Simulation summary

hexagonal close-packed zinc
functional: r2SCAN, harmonic
remark: the same as without the splitting, since it has no polar mode
highest phonon at Γ with LO-TO splitting: 151 cm⁻¹

CsBi3Se5 in No. 62
functional: AM05
volume: 33.0 Å³ per atom
experimental value: volume = 32.86 Å³/atom (293 K, diffraction)